{"compound": "Pb3SeTe2", "space_group": "Immm", "method": "HSE", "lattice parameter a [Å]": 4.519, "b-axis lattice constant [Å]": 6.421, "lattice constant c [Å]": 13.59, "mass density [g cm⁻³]": 8.053, "⟨d_NN⟩ [Å]": 3.157, "shortest center-to-vertex distance in the Se coordination polyhedron [Å]": 3.100}
{"compound": "Ag2Li2S4Ti", "space_group": "#21", "method": "HSE", "theoretical electronic band gap [eV]": 2.54}
{"compound": "H", "space_group": "#194", "system": "at 4 GPa", "method": "DFT-LDA", "theoretical minimum direct band gap [eV]": 5.532, "experiment": "H2 (solid, P63/mmc) at ambient pressure: band gap 15.0 eV (solid molecular hydrogen)"}
{"compound": "Li3S4Sb", "space_group": "#215", "system": "+1% biaxial strain in the (001) plane", "method": "GGA-PBEsol", "ΔE vs. the undeformed cell [meV/atom]": 0.467, "mean biaxial stress (tension positive) [GPa]": 0.347}
{"compound": "Fe8Mo", "space_group": "#139", "system": "on the lattice of MoCr8", "method": "GGA-PBEsol", "remark": "doubtful; without LO-TO splitting", "highest optical phonon frequency at Γ [1/cm]": 308}
{"compound": "SnZnZr2", "space_group": "#139", "method": "MACE-MPA-0 (machine-learned potential)", "ΔE_f [eV atom⁻¹]": -0.40}
{"compound": "AlP", "space_group": "#136", "system": "+1.5% biaxial strain in the (100) plane", "method": "HSE", "theoretical minimum direct band gap [eV]": 2.341, "experiment": "unstrained AlP (F-43m): smallest direct gap 3.62 eV (experimental value from Madelung's handbook)"}
{"compound": "Ga2PdY3", "space_group": "#123", "method": "mBEEF", "ΔE_f [eV atom⁻¹]": -0.77}
{"compound": "VW", "space_group": "#221", "method": "BEEF-vdW", "theoretical electronic band gap [eV]": 0.00}
{"compound": "Li2H4O2BrI", "space_group": "Pmm2", "system": "-1% uniaxial strain along [001]", "method": "DFT-LDA", "static ε_r": 11.8}
{"compound": "IrLa2Rh", "space_group": "#225", "method": "r²SCAN", "mass density [g cm⁻³]": 10.36, "⟨d_NN⟩ [Å]": 3.101, "lattice parameter a [Å]": 7.163, "mean La-site bond distance (CN = 8) [Å]": 3.101}
{"compound": "Br3Rh", "space_group": "#12", "system": "at 1 GPa", "method": "PET-MAD-S 1.6+D3(BJ) (machine-learned potential)", "remark": "without LO-TO splitting", "highest optical phonon frequency at Γ [1/cm]": 250}
{"compound": "As2Cs3Cu2Rb", "space_group": "#6", "method": "GGA-PBEsol", "Debye temperature Θ_D from the average sound velocity [K]": 122.2}
{"compound": "Ag2Ba2Br2SeTe", "space_group": "#99", "method": "PET-MAD-S 1.6+D3(BJ) (machine-learned potential)", "ΔE_f [eV atom⁻¹]": -1.59}
{"compound": "AgAuSe2", "space_group": "#12", "system": "on the lattice of AgAuS2", "method": "vdW-DF", "remark": "doubtful: it relaxed to a cell whose proportions differ from the given one's by over 8%; without LO-TO splitting", "highest optical phonon frequency at Γ [1/cm]": 213}
{"compound": "ZrSc5Ru2Pt4", "space_group": "I4/mmm", "method": "GGA-PBEsol", "atomic volume [Å^3/atom]": 17.0}
{"compound": "AgCu2Ta", "space_group": "#225", "method": "vdW-DF", "mean density of states in a window of roughly ±0.2 eV centred on E_F [states/eV per atom]": 0.427, "Fermi velocity averaged over the Fermi surface [10⁵ m/s]": 4.229}
{"compound": "tetragonal scheelite LuNbO4", "system": "-0.5% biaxial strain in the (001) plane", "method": "GGA-PBEsol", "remark": "without LO-TO splitting", "highest optical phonon frequency at Γ [1/cm]": 786}
{"compound": "Cl4K3Na", "space_group": "#65", "method": "mTASK", "average electron effective mass [m_0]": 0.53}
{"compound": "NaNbO2", "space_group": "#194", "method": "PBEsol0", "theoretical electronic band gap [eV]": 2.90}
{"compound": "Mo2SSe2Te", "space_group": "R3m", "system": "+1.2% biaxial strain in the (0001) plane", "method": "r²SCAN+D3(BJ)", "remark": "without LO-TO splitting", "highest optical phonon frequency at Γ [1/cm]": 425}
{"compound": "Co2Ga2InMn", "space_group": "#139", "method": "GGA-PBEsol", "K_0 [GPa]": 146}
{"compound": "CdHgTe4Zn2", "space_group": "#8", "system": "+1% uniaxial strain along [100]", "method": "Stillinger-Weber (force field)", "remark": "without LO-TO splitting", "highest optical phonon frequency at Γ [1/cm]": 266}
{"compound": "AuIr2Zn3", "space_group": "#65", "method": "SOGGA", "mean density of states in a window of roughly ±0.2 eV centred on E_F [states/eV per atom]": 0.191}